DFT results

formula; space group; case; expt.; method; calculated smallest direct gap [eV]
Al6PAs5; No. 8; -; -; HSE06; 2.515
WS2; No. 194; +1.2% isotropic strain within the (0001) plane; WS2 (P63/mmc): smallest direct gap 1.97 eV (roughly, as the A exciton's energy, at an unstated temperature, by spectroscopic ellipsometry, on exfoliated multilayer flakes); PBE+D3(BJ); 1.676
SnGeSSe; R3m; -; -; GW (G0W0 from PBE); 0.450
HfSnS4; No. 10; -; -; HSE06; 1.363
In3Ga2Al3N8; No. 156; +1.2% uniaxial strain parallel to [11-20]; -; PBE; 0.500
Al2PAs; Pm; +1.6% uniaxial strain along [010]; -; HSE06@PBE; 1.993
ordered In0.5Ga0.5N; No. 8; +5.4% [100]/[010] shear strain; In0.5Ga0.5N (alloy, wurtzite, P63mc): band gap 1.75 eV (film, 295 K, optical absorption); GW (G0W0 from PBE); 0.926
BiSbTe3; -; sheet, +3.2% biaxial strain in its plane; -; LDA; 0.924